Simulation summary

crystal, symmetry, system, theory, remark, ω_max(Γ) [cm⁻¹], lab value
hexagonal WCoN2, #186, -, HSE06, not the ground state; without LO-TO splitting, 867, -
rhombohedral Hg4CdMg2Te7, #160, -, PET-OMat-S+D3(BJ) (machine-learned potential), without LO-TO splitting, 264, -
HgCdSSe, P63mc, -, r2SCAN, without LO-TO splitting, 277, -
trigonal ditantalum silicide (Ta2Si), #164, "(10-10) in-plane biaxial strain of -3%, no out-of-plane cell relaxation", HSE06, without LO-TO splitting, 477, -
Pb2STe, I-42d, -, PBEsol, without LO-TO splitting, 185, -
hexagonal BaHSCl, #186, -, PBEsol, without LO-TO splitting, 2611, -
Ag2InGaSe4, I-42m, -, PET-OMat-S (machine-learned potential), without LO-TO splitting, 230, -
hexagonal lithium peroxide, #194, biaxially strained by -1% in the (11-20) plane, PBEsol, without LO-TO splitting, 831, "unstrained LiO (P63/mmc): highest zone-centre phonon 788 cm⁻¹ (powder, Raman)"
orthorhombic TaV2TiC4, #25, -, PET-OMAD-S (machine-learned potential), without LO-TO splitting, 709, -
trigonal SnPb2STe2, #156, under 6 GPa, CHGNet 0.3.0 (machine-learned potential), without LO-TO splitting, 139, -
tetragonal Zr2Y2GeSi, #99, -, PBEsol, without LO-TO splitting, 270, -
A15 tungsten, -, -, GFN1-xTB (tight binding), without LO-TO splitting, 376, -